DFT results

## Ruddlesden-Popper Sr3Mo2O7 (I4/mmm), +2% biaxial strain in the (001) plane
PET-OMAD-S (machine-learned potential) results
energy difference ΔE with respect to the unstrained lattice: 9.154 meV/atom
mean in-plane stress (negative in compression): 5.466 GPa

## fluorite-type cobalt disilicide
PW91 results
single-crystal elastic constant C44: 85.50 GPa
experiment: C44 = 84 GPa (single crystal, 298 K, ultrasonic)

## cubic ordered Sn$_{0.75}$Si$_{0.25}$C (P$\bar{4}$3m), -1.2% biaxial strain in the (001) plane
DFT (PBE) results
V/N: 14.5 Å^3/atom

## GaHO$_2$, free-standing 2D crystal, on the lattice of AuHO2
DFT (PBE) results
remark: without LO-TO splitting
highest optical phonon frequency at Γ: 1789 cm⁻¹

## Ga (Cmce), +1% biaxial strain in the (100) plane
SevenNet-0 (machine-learned potential) results
remark: doubtful: it relaxed to a cell whose proportions differ from the given one's by over 8%
V/N: 20.4 Å^3/atom
experiment: unstrained Ga (Cmce): volume = 19.59 Å³/atom (diffraction)

## rhombohedral SnSiO$_3$ (R$\bar{3}$)
PBE0@PBE results
theoretical E$_g$: 3.15 eV

## rhombohedral zinc silicon nitride (R3m), +1.5% biaxial strain in the (0001) plane
GW (G0W0@PBE) results
theoretical E$_g$: 1.58 eV

## cubic Li$_2$Mg (Fd$\bar{3}$m), +1% biaxial strain in the (001) plane
DFT (PBE) results
DOS near E$_F$ (about ±0.2 eV): 0.531 states/eV per atom

## CrPb2O5 (C2/m), +0.8% uniaxial strain along [100]
DFT (r2SCAN) results
theoretical E$_g$: 1.96 eV
experiment: CrPb2O5 (C2/m): band gap = 2.4 eV (film, spectral photoconductivity)

## tetragonal Bi$_4$As (I4/mmm)
LAK results
theoretical E$_g$: 0.00 eV

## Co3Ag3Sn2 (R3m), spins alternating (10-10) planes
DFT (PBE) results
magnetization M: 0.00 μB/atom

## orthorhombic Zr$_2$SrBa$_3$O$_8$ (Amm2), -1.5% uniaxial strain along [001]
DFT (r2SCAN) results
remark: doubtful
electron effective mass m*: 0.55 m_0